Computed values

| formula | symmetry | theory | ΔE_f [eV/atom] | measured |
|---|---|---|---|---|
| CdC4N2H4Cl2 | C2/m | r²SCAN+rVV10 | -0.33 | - |
| B2 PdCu | Pm3̄m | PBEsol | -0.11 | formation enthalpy = -25.3 kJ/mol, or -0.131 eV/atom |
| tetragonal ordered Ag₄Zr₀.₈₇₅Ti₀.₁₂₅Se₄ | I4̄2m | HSEsol | -0.59 | - |
| trigonal Li₂B | P3̄m1 | r2SCAN | -0.12 | - |
| monoclinic Y₂Ge₂O₇ | P2₁/c | r2SCAN | -2.79 | - |
| orthorhombic HfTa₅Mo₆ | Immm | PBEsol | -0.15 | - |
| lacunar spinel GaNb₄Se₈ | - | r2SCAN | -0.97 | - |
| tetragonal LiMn₂Ni₉ | P4/mmm | r2SCAN | -0.10 | - |